First-principles data

When RhIr₂Al₄ intermetallic (R-3m, rhombohedral) (in the unit cell of RhCo₂Al₄) is calculated with HSE06, the near-Fermi-level density of states (DOS, window half-width ≈ 0.2 eV) is 0.324 states/eV per atom. When BiRbSTe (R3m, rhombohedral) is calculated with GW (G0W0@r2SCAN), the computed energy band gap is 2.18 eV. When BaCaF2 (R-3m) is calculated with LDA, the average volume per atom is 24.6 Å³ per atom. When A15 Fe ((001) in-plane biaxial strain of +2.4%, no out-of-plane cell relaxation) is calculated with PBEsol+SOC (remark: doubtful: the result may owe much to the strain of another method's geometry), the net magnetization is 2.49 μB per atom. As measured, unstrained Fe (Im-3m) has a saturation moment per atom of 2.22 μB (magnetization). We ran PBEsol on MgCd₅S₄Se₂ (P-3m1, trigonal) and found that its frequency of the lowest Γ-point optical mode (negative values denote imaginary frequencies) is 35.14 cm⁻¹. When MoWGe₂Si₂ (Amm2, orthorhombic) is calculated with LDA, the near-Fermi-level density of states (DOS, window half-width ≈ 0.2 eV) is 0.138 states/eV per atom. When Ga₃InAs₂Sb₂ (Amm2, orthorhombic) (4 GPa) is calculated with r2SCAN (remark: doubtful: the gap is so narrow that the bands may be crossed or inverted), the computed lowest direct band-gap energy E_dir is 0.041 eV. We ran r2SCAN on RbHBrI (Pm) (on the lattice of CsHBrI) and found that its ⟨dNN⟩ is 2.213 Å and its average Rb-site bond length (10 nearest neighbors) is 3.830 Å. When AlGaPN (Pmm2, orthorhombic) is calculated with PBEsol, the ΔEf is -0.50 eV atom⁻¹. We ran r2SCAN on MgCaLi₂Br₄Cl₂ (P1, triclinic) (uniaxial strain ε = +2% along [010]) and found that its E(ε) − E(0) is 1.103 meV atom⁻¹ and its uniaxial stress σ (positive in tension) is 0.714 GPa. We ran MS2 on Zr2VAl3 (R-3m) (+1.2% uniaxial strain along [0001]) and found that its near-Fermi-level density of states (DOS, window half-width ≈ 0.2 eV) is 0.725 states/eV per atom, its spin polarization around the Fermi energy is -1.42 % and its highest spin magnetic moment among all atomic sites is 1.246 μB. We ran PET-OMAD-S (machine-learned potential) on MoGaSb (molybdenum gallium antimonide) (I4mm, tetragonal) and found that its C44 is 112.0 GPa, its Poisson's ratio (Voigt–Reuss–Hill average) is 0.208, its longitudinal wave velocity of the polycrystalline aggregate is 5.559 km/s, its polycrystalline transverse sound velocity is 3.375 km/s and its Debye characteristic temperature from elastic data is 432.4 K. When NbIrCo₄ intermetallic (F-43m, cubic) is calculated with r2SCAN+rVV10, the net magnetization is 1.24 μB per atom. We ran PBEsol on Ca₂La₂Ru intermetallic (P4/mmm, tetragonal) and found that its average volume per atom is 34.0 Å³ per atom. When GaInAsSb (I2₁2₁2₁, orthorhombic) is calculated with PBEsol (remark: without LO-TO splitting), the maximum zone-center phonon frequency (no LO-TO splitting) is 232 cm⁻¹. When Sr₂GeO₄ (P2₁/c, monoclinic) is calculated with r2SCAN, the total (electronic + ionic) dielectric constant is 12.1.